With G₀W₀@r2SCAN, we obtain for trigonal Cs3Sb2Br9 (caesium antimony bromide) (P-3m1, no. 164) (geometry: r2SCAN-rVV10) a calculated electronic band gap of 3.2 eV. Measurements on it find an optical gap of 2.31 eV (layered vacancy-ordered perovskite, powder, UV-vis reflectance).
Calculations on B2 TiOs (Pm-3m, no. 221) with revPBE yield an a-axis length of 3.106 Å. As measured, TiOs (Pm-3m) has a = 3.07 Å (CsCl type).
With HSEsol, we obtain for monoclinic TiS3 (titanium trisulphide) (P21/m, no. 11) (remark: without LO-TO splitting) a maximum zone-center phonon frequency (no LO-TO splitting) of 589 1/cm. When it is measured, the highest zone-centre phonon is 559 cm⁻¹ (298 K, Ag mode, Raman).
Calculations on rhombohedral Sc3CrO6 (R-3, no. 148) with revPBE+D3 (remark: the highest polar mode's) yield a zone-center transverse-optic mode frequency ω_TO of 620 1/cm.
With r2SCAN+D3, we obtain for monoclinic strontium chromate(VI) an E_form of -2.6 eV per atom. When it is measured, the formation enthalpy is -1435 kJ/mol (monoclinic).
With r2SCAN0, we obtain for spinel zinc cobaltite (remark: the highest of several) a wavenumber of the LO mode at the zone centre of 778 1/cm.
With HSEsol, we obtain for 3R-silver gallate an E_form of -1.4 eV per atom.
Calculations on Ba2Cu3O4Cl2 (I4/mmm) with vdW-DF3-opt2 yield an E_form of -1.7 eV per atom.
With CAM-B3LYP, we obtain for Sr-åkermanite (distrontium magnesium disilicate) (P-421m, no. 113) (r²SCAN-relaxed geometry) a calculated electronic band gap of 9.5 eV. Experiment gives Sr2MgSi2O7 (P-421m) an optical gap of 7.0 eV (roughly, between 10 K and room temperature, from the excitation spectra of Eu²⁺).
Calculations on trigonal CaZn2N2 (P-3m1, no. 164) (r²SCAN-relaxed geometry) with HSE06 with spin-orbit coupling yield a calculated direct band gap of 1.89 eV. Experimentally, it has a band gap of 1.9 eV (crystalline CaZn2N2, powder, 300 K, optical absorption).
Calculations on orthorhombic YbCl2 (ytterbium dichloride) (Pbca, no. 61) with RPBE yield an a-axis length of 6.912 Å, a unit-cell parameter b of 13.623 Å and a unit cell dimension c of 7.104 Å. When it is measured, a = 6.7, b = 13.18, c = 6.96 Å (diffraction, on the paper's own axes).
With rVV10, we obtain for chalcostibite copper antimony disulphide a cell volume per atom of 22 Å^3/atom. Experimentally, it has a volume of 20.70 Å³/atom (diffraction).